{"formula": "HfZrCuP", "sg": "P21/m", "xc": "PW91", "volume [Å³ per atom]": 17.0}
{"formula": "rhombohedral Co3PtSi4", "sg": "R3, #146", "xc": "PBEsol", "volume [Å³ per atom]": 11.5}
{"formula": "PdPb2", "sg": "I4/mcm", "case": "at 2 GPa", "xc": "PBEsol", "volume [Å³ per atom]": 22.4, "lab value": "PdPb2 (I4/mcm) at ambient pressure: volume 22.95 Å³/atom (diffraction)"}
{"formula": "rhombohedral VNi4Si10", "sg": "R-3m, #166", "xc": "SevenNet-0 (machine-learned potential)", "volume [Å³ per atom]": 13.7}